Within DFT-r2SCAN, YScGa2N4 (space group C2/m) (on the lattice of YScIn2N4) is found to have a calculated smallest direct gap of 1.813 eV.

Within DFT-HSE06, Y$_{2}$In$_{3}$Ga$_{3}$Sb$_{8}$ (space group P3m1) is found to have a calculated smallest direct gap of 0.234 eV.

InAlSb$_{2}$ (space group R3m) was studied in TPSS, where its calculated smallest direct gap equals 0.500 eV.

CuCd$_{2}$InSe$_{4}$ (space group Cm) ((010) biaxial strain, ε$_{∥}$ = +2%, ε$_{⊥}$ = 0) was studied in SOGGA11-X, where its calculated smallest direct gap equals 2.330 eV. When unstrained CuCd2InSe4 (alloy, F-43m) is measured, the band gap is 1.05 eV.

Within DFT-HSE06, Zn$_{2}$GeO$_{4}$ (space group I$\bar{4}$2m) (in the unit cell of Zn$_{2}$SiO$_{4}$) is found to have a calculated smallest direct gap of 4.113 eV. Measurements on unstrained Zn2GeO4 (R-3) find a band gap of 4.68 eV.

Within LMBJ, SeOF2 (space group P1) (at 1 GPa) is found to have a calculated smallest direct gap of 5.167 eV.

Within DFT-HSE06, MgHg$_{4}$S$_{4}$Se (space group R3m) is found to have a calculated smallest direct gap of 0.763 eV.

Within DFT-r2SCAN, CsAlC$_{2}$O$_{6}$ (space group R$\bar{3}$) is found to have a calculated smallest direct gap of 5.457 eV.

Within AK13, Mg$_{2}$OS (space group Pmmn) ((001) biaxial strain, ε$_{∥}$ = +1.6%, ε$_{⊥}$ = 0) is found to have a calculated smallest direct gap of 4.981 eV.

Cu$_{2}$GaAlSe$_{4}$ (space group I$\bar{4}$) was studied in DFT-PBEsol, where its calculated smallest direct gap equals 0.502 eV.

BeInAlTeSe$_{3}$ (space group P1) was studied in DFT-HSE06, where its calculated smallest direct gap equals 2.108 eV.

Within DD-r²SCANH, PoSe2 (space group C2/m) is found to have a calculated smallest direct gap of 1.418 eV.

Pt$_{2}$P$_{3}$N (space group P2$_{1}$) (-4.5% uniaxial deformation along [010], cell otherwise fixed) was studied in DFT-HSE06, where its calculated smallest direct gap equals 1.429 eV.

Within DD-RSH-CAM, SrAl$_{2}$O$_{4}$ (space group Fd$\bar{3}$m) is found to have a calculated smallest direct gap of 7.336 eV. When SrAl2O4 (P21) is measured, the optical gap is 6.5 eV (onset of fundamental absorption in VUV spectra).

Within SCAN, Ga2Hf2O7 (space group C2/m) is found to have a calculated smallest direct gap of 3.307 eV.

In$_{2}$Ga$_{4}$AlSb$_{7}$ (space group Imm2) was studied in DFT-HSE06, where its calculated smallest direct gap equals 0.704 eV.